Computed values

Compound  Symmetry  System  experiment  Functional  Remark  Result
Se4TaW  -  freestanding sheet  -  PBE  -  vacuum work function 5.29 eV
MgZnTe2  P3m1  +1.2% biaxial strain in the (0001) plane  -  HSE06@PBE  -  calculated minimum vertical band gap 2.193 eV
SbTeTh  P4/nmm, No. 129  (001) in-plane biaxial strain of +0.5%  -  r2SCAN+rVV10  -  calculated electronic band gap 0.00 eV
ordered Mg0.5Cd0.5S  R-3m, No. 166  +1.5% equibiaxial strain in (0001), other strain components zero  -  PBE  -  min. optical phonon freq. at Γ (imag. as negative) 97.07 cm-1; orientationally averaged electronic relative permittivity εr,∞ 6.943; mean long-wavelength refractive index 2.635
C6Ta5W  C2/m, No. 12  -  -  PET-OMat-S (machine-learned potential)  -  volume 11.1 Å^3/atom
Al2CHf4N  P-3m1, No. 164  -  -  PET-OMat-S (machine-learned potential)  -  volume 16.3 Å^3/atom
F6PdRb2  Fm-3m, No. 225  (001) in-plane biaxial strain of -2%  -  PBEsol  -  min. optical phonon freq. at Γ (imag. as negative) 56.73 cm-1; orientationally averaged electronic relative permittivity εr,∞ 2.377; mean long-wavelength refractive index 1.542; double refraction (ne − no) 0.000
CdPb3Te4  Imma, No. 74  -  -  B3LYP  -  calculated minimum vertical band gap 1.654 eV
CoGe2Tb2  C2/m, No. 12  -  a = 10.528, b = 4.206, c = 10.189 Å (polycrystal, X-ray powder diffraction, on the paper's own axes)  PBE  -  cell parameter a 10.52 angstrom; cell parameter along the b axis 4.201 angstrom; c 10.25 angstrom; angle between the a and c axes of the conventional cell 117.6 degrees
FeTeO4  Cmmm  -  -  LDA  not the ground state  max. atomic spin moment ms 3.629 Bohr magnetons
ZrMo7Si8  Pmmm  -  -  PBEsol  -  mass density 7.071 g/cc; ⟨dNN⟩ 2.515 angstrom; cell parameter a 4.546 angstrom; cell parameter along the b axis 6.554 angstrom; c 7.784 angstrom; average Mo-site bond length (12 nearest neighbors) 2.774 angstrom
InSb3SeTe5  Cm, No. 8  -  -  LDA  -  E_form -0.11 eV atom⁻¹